DFT results

rSCAN gives As_Si (site 3 of 5) in monoclinic GeSi5 (P2/m, monoclinic) (1 in every 20 substituted) a calculated widest gap near the Fermi level of 0.392 eV and a calculated gap between filled and empty levels of 0.000 eV. DFT (LDA) predicts that a (11-20) slab of trigonal CdMgS2 (P3m1, trigonal) (8.1 Å thick) has a calculated smallest direct gap of 2.447 eV. DFT (PBE) gives a (100) slab of tetragonal GeSiW (I4mm, tetragonal) (8.1 Å thick) (remark: doubtful: it includes the strain energy of another functional's geometry) a surface energy of 2.2 J/m². DFT (PBEsol) predicts that trigonal HgO2Zn (P3m1, trigonal) has a lattice constant a of 3.324 Å and a lattice constant c of 5.922 Å. DFT (PBE) predicts that Si5GeN8 (R-3m) has a volume of 9 Å³ per atom. Experiment gives ClCsO3 (R3m) a volume of 19.67 Å³/atom (298 K, diffraction). DFT (PBE) gives rhombohedral ClCsO3 (R3m, rhombohedral) a volume of 22 Å³ per atom. DFT (PBEsol) predicts that trigonal Al3Pt2 (P-3m1, trigonal) has a density of states within about 0.4 eV of the Fermi level of 0.190 states/eV per atom. PBEsol+D3(BJ) predicts that a 2D sheet of rhombohedral CdCl2 (R-3m, rhombohedral) (2-layer slab) has an ionization energy of 7.9 eV. r2SCAN+rVV10 gives a (110) slab of zircon-type CaCrO4 (5.2 Å thick) (remark: doubtful) an electron affinity of 4.8 eV. SevenNet-l3i5 (machine-learned potential) gives a (110) slab of orthorhombic NiPdSi2 (Pmm2, orthorhombic) (9.1 Å thick) a surface energy of 0.8 J/m². revPBE predicts that a sheet of Bi3SbSe3Te3 (remark: doubtful) has an electron affinity of 4.7 eV. DFT (PBEsol) predicts that MnFeB2 (Pmc21) has a formation energy of -0.5 eV per atom. revPBE gives a (110) slab of tetragonal BiO4Ta (I4_1/amd, tetragonal) (8.0 Å thick) an ionization energy of 7.1 eV. DFT (PBEsol) predicts that La_Sr in cubic perovskite O3SrTi (dopant: La, 25%) has a lattice constant a of 3.900 Å, a mean distance from the doped site to its 12 nearest neighbours of 2.722 Å and a change in volume per atom of 0.310 %. PBEsol+D3(BJ) predicts that Cd_Ag in hexagonal AgAsSr (P6_3/mmc, hexagonal) (dopant: Cd, 12.5%) has a calculated gap between filled and empty levels of 0.000 eV. DFT (r2SCAN) predicts that a (001) slab of orthorhombic GeSn (Pmma, orthorhombic) (H-passivated thin film, t = 6.3 Å) has an ionization energy of 5.1 eV.